DFT results

spinel zinc gallate (No. 227) by r2SCAN+D3(BJ)-ATM => V/N 10.3 Å³/atom
Zr3Ni intermetallic (No. 123) by MACE-MPA-0 (machine-learned potential) => B0 108 GPa
L12 titanium trialuminide (No. 221), ε_biax = -0.5% in the (001) plane by DFT (r2SCAN) (remark: without LO-TO splitting) => highest Γ-point phonon frequency 366 cm^-1
ScInW2O8 (P-3m1) by hybrid DFT (HSE06) => theoretical Eg 4.37 eV
Ag2CdGeSe2Te2 (C2) by r2SCAN+SOC (remark: doubtful: the gap is so narrow that the bands may be crossed or inverted) => theoretical minimum direct energy gap 0.143 eV
strontium magnesium tin nitride (SrMg3SnN4) (No. 8), ε_biax = +2.25% in the (001) plane by DFT (r2SCAN) => theoretical Eg 1.43 eV
wurtzite boron phosphide, uniaxial [11-20] strain of +1.6% by PET-OMat-S (machine-learned potential) => lowest zone-centre optic mode frequency (negative when imaginary) 214.4 cm^-1
Be2Cd3STe4 (No. 44), at 4 GPa by MACE-MPA-0+D3(BJ) (machine-learned potential) => V/N 25.1 Å³/atom
BaTiAs2O8 (No. 164) by DFT (r2SCAN) => theoretical Eg 2.85 eV
Pt7Cu (Fm-3m) by PET-OMat-S (machine-learned potential) => lowest zone-centre optic mode frequency (negative when imaginary) 72.51 cm^-1
WMoSiGe3 (No. 8), uniaxial [100] strain of +1% by DFT (r2SCAN) => maximum distance from Ge to its first-shell neighbors 2.769 Å, average Poisson strain -0.170 %
β-zirconium monosilicide (No. 63), ε_biax = +3% in the (010) plane by WC (remark: doubtful) => average Fermi velocity 3.864 10⁵ m/s
CaPd7 (Fm-3m) by DFT (PBEsol) => electronic density of states near the Fermi level (within about 0.2 eV) 1.361 states/eV per atom, arithmetic mean of the Voigt and Reuss shear moduli 50.12 GPa, Hill Young's modulus EH 136.2 GPa, C11 198.7 GPa, C12 141.2 GPa, C44 72.75 GPa
NaScTi2O6 (R3) by PBEsol+DMFT => max. long-lived d moment (PM state) 0.043 μ_B, largest equal-time local magnetic moment of any d shell 1.180 μ_B
CaF2-type cobalt disilicide, under uniaxial strain of -3% in the [111] direction, other dimensions fixed by r2SCAN-L => electronic density of states near the Fermi level (within about 0.2 eV) 0.334 states/eV per atom, average Fermi velocity 7.472 10⁵ m/s, strain energy 12.90 meV atom⁻¹, tension-positive uniaxial stress -10.44 GPa
ordered ZnS0.2Se0.8 (No. 119) by DFT (PBEsol) => B0 68 GPa
zinc thioaluminate (ZnAl2S4) (No. 166) by MACE-MPA-0+D3(BJ) (machine-learned potential) => V/N 20.3 Å³/atom [experiment: ZnAl2S4 (Fd-3m): volume = 17.88 Å³/atom (diffraction)]
YHfAl6 (P-6m2) by PET-OMat-S (machine-learned potential) => C44 63.33 GPa, Poisson's ratio (Hill) 0.276, longitudinal wave velocity of the polycrystalline aggregate 5.397 km s⁻¹, polycrystalline transverse sound velocity 3.003 km s⁻¹, θD from elastic constants 378.3 K
Li3CeBi2 (P-3m1), -0.75% biaxial strain in the (10-10) plane by DFT (r2SCAN) (remark: without LO-TO splitting) => highest Γ-point phonon frequency 357 cm^-1
niobium telluride (Nb3Te2) (No. 139) by r2SCAN+rVV10 => electronic density of states near the Fermi level (within about 0.2 eV) 0.471 states/eV per atom
WMoSi4 (P4/nmm) by PET-OMat-S (machine-learned potential) => lowest zone-centre optic mode frequency (negative when imaginary) 93.40 cm^-1
silver metaphosphate (AgPO3) (No. 12), constrained to the AgAsO3 lattice by hybrid DFT (HSE06) => theoretical Eg 2.23 eV
SrCuSn intermetallic (No. 194) by PET-OMAD-S (machine-learned potential) => lowest zone-centre optic mode frequency (negative when imaginary) 53.80 cm^-1
titanium oxide (Ti6O) (No. 162), uniaxial [11-20] strain of -2% by PBEsol+DMFT => max. long-lived d moment (PM state) 0.142 μ_B, largest equal-time local magnetic moment of any d shell 1.650 μ_B, quasiparticle mass renormalisation 1.246
Rb2HfCl2Br4 (No. 12) by DFT (r2SCAN) => V/N 33.0 Å³/atom
strontium ruthenium aluminum oxide (Sr2RuAlO6) (No. 225), ε_biax = +0.5% in the (001) plane by hybrid DFT (HSE06) (remark: not the ground state) => magnetic moment 0.30 Bohr magnetons per atom
Ti2Fe3S4 (Cm) by PET-OMat-S (machine-learned potential) => arithmetic mean of the Voigt and Reuss shear moduli 35.39 GPa, Hill Young's modulus EH 91.04 GPa, Γ-point frequency of the computational cell's topmost phonon branch 381.7 cm^-1, energy relative to the composition-weighted average of Ti5S4 and Fe5S4 in their I4/m forms 1.131 meV atom⁻¹, Poisson's ratio (Hill) 0.286, longitudinal wave velocity of the polycrystalline aggregate 4.986 km s⁻¹
Mg6TeS5 (No. 8) by DFT (r2SCAN) => V/N 24.3 Å³/atom
zirconium tantalum vanadium nitride (Zr2TaVN4) (No. 156) by MACE-MPA-0 (machine-learned potential) => arithmetic mean of the Voigt and Reuss shear moduli 136.7 GPa, Hill Young's modulus EH 348.3 GPa, C11 468.2 GPa, C12 154.1 GPa, C13 152.9 GPa, C33 453.8 GPa
Mg2Cd2HgSeTe4 (Cm) by optPBE-vdW => V/N 34.5 Å³/atom
Ti4IrPd intermetallic (No. 123) by DFT (PBEsol) => B0 173 GPa
Co5SbTe2 (No. 139) by PBEsol+DMFT => max. long-lived d moment (PM state) 0.843 μ_B, largest equal-time local magnetic moment of any d shell 1.538 μ_B, quasiparticle mass renormalisation 2.150